{"formula": "Ge4C", "sg": "I-4m2", "xc": "GFN1-xTB (tight binding)", "lowest optical phonon frequency at Γ (imaginary shown as negative) [cm-1]": 45.02}
{"formula": "ZrIrSi2", "sg": "Pmn21", "xc": "PET-MAD-S 1.6 (machine-learned potential)", "lowest optical phonon frequency at Γ (imaginary shown as negative) [cm-1]": 97.57}
{"formula": "LaPt2Ge2", "sg": "I4/mmm", "case": "at p = 8 GPa", "xc": "LDA", "a-axis length [Å]": 4.236, "length of lattice vector c [Å]": 9.894, "ρ [g cm⁻³]": 12.61, "nearest-neighbor distance averaged over all atoms [Å]": 2.597, "mean bond length between the Pt site and its 4 nearest neighbours [Å]": 2.469, "measured": "LaPt2Ge2 (CeAl2Ga2 type, I4/mmm) at ambient pressure: a = 4.412, c = 9.923 Å"}
{"formula": "willemite-II Si3N4", "case": "under biaxial strain of -1% in the (001) plane", "xc": "LDA", "strain energy [meV atom⁻¹]": 2.121, "direction-averaged in-plane stress σip (positive for tension) [GPa]": -3.576}
{"formula": "Bi2FeAlO6", "sg": "R3", "case": "+3% uniaxial strain along [0001]", "xc": "PBE0", "magnetization M [μB/atom]": 0.50}
{"formula": "GeSiN2O", "sg": "Cm", "case": "+3% biaxial strain in the (001) plane", "xc": "PBE", "remark": "doubtful", "strain energy [meV atom⁻¹]": 20.22}
{"formula": "PbCdS2", "sg": "R3m", "xc": "SevenNet-l3i5 (machine-learned potential)", "ΔEf [eV/atom]": -0.49}
{"formula": "PtP2", "sg": "Pa-3", "case": "in the PtAs2 lattice", "xc": "PBEsol", "C44 [GPa]": 76.17, "ν (Hill average)": 0.107, "isotropic aggregate VP [km/s]": 5.067, "polycrystalline transverse sound velocity [km/s]": 3.362, "Debye temperature from elastic constants [K]": 419.0}
{"formula": "Ga3Te4", "sg": "Fd-3m", "xc": "r2SCAN", "mean density of states in a window of roughly ±0.4 eV centred on EF [states/eV per atom]": 0.282}
{"formula": "YPaO4", "sg": "I41/amd", "xc": "MACE-MPA-0+D3(BJ) (machine-learned potential)", "lowest optical phonon frequency at Γ (imaginary shown as negative) [cm-1]": 133.7}
{"formula": "Mg3HgS4", "sg": "P3m1", "xc": "PBEsol", "theoretical bandgap energy [eV]": 1.25}
{"formula": "NiAs-type PtSb", "sg": "P63/mmc", "case": "-1% biaxial strain in the (11-20) plane", "xc": "PET-OMAD-S (machine-learned potential)", "V/N [Å^3/atom]": 20.4, "measured": "unstrained PtSb (P63/mmc): volume 20.20 Å³/atom (diffraction)"}
{"formula": "MoTe2", "case": "nanosheet", "xc": "PBE", "CBM depth below vacuum [eV]": 3.80}
{"formula": "paraelectric LiNbO3", "sg": "R-3c", "case": "uniaxial [1-100] strain of +3%", "xc": "PET-MAD-S 1.6 (machine-learned potential)", "V/N [Å^3/atom]": 10.8, "measured": "unstrained LiNbO3 (R-3c): volume 10.29 Å³/atom (diffraction)"}
{"formula": "Mn2Sb2O5", "sg": "P-3m1", "case": "at 4.5 GPa", "xc": "MS2", "theoretical bandgap energy [eV]": 0.00}
{"formula": "Al3Sb2Bi", "sg": "I-4m2", "xc": "LDA", "hole effective mass (harmonic mean over directions) [m_e]": 0.129}
{"formula": "SrPbTi2O6", "sg": "I-42m", "xc": "PBE", "V/N [Å^3/atom]": 12.3}
{"formula": "InGa2PBi2", "sg": "P3m1", "xc": "PBEsol", "mean density of states in a window of roughly ±0.2 eV centred on EF [states/eV per atom]": 0.181}
{"formula": "Cs5RbBr6", "sg": "P2/m", "xc": "WC", "lowest optical phonon frequency at Γ (imaginary shown as negative) [cm-1]": 35.40}
{"formula": "MoTi2C2Si", "sg": "P-6m2", "xc": "PET-OMat-S (machine-learned potential)", "bulk modulus [GPa]": 206}
{"formula": "gamma-CuI", "sg": "F-43m", "xc": "LDA", "theoretical bandgap energy [eV]": 1.61, "measured": "band gap 3.1 eV (γ, direct)"}
{"formula": "MgAl3", "sg": "Cmmm", "xc": "PBE", "V/N [Å^3/atom]": 17.9}
{"formula": "NbWSe4", "case": "nanosheet, in-plane strain: +0.5%, biaxial", "xc": "PBEsol", "work function Φ [eV]": 5.41}
{"formula": "TiMoSi", "sg": "P-62m", "xc": "PBE", "mean density of states in a window of roughly ±0.2 eV centred on EF [states/eV per atom]": 0.922}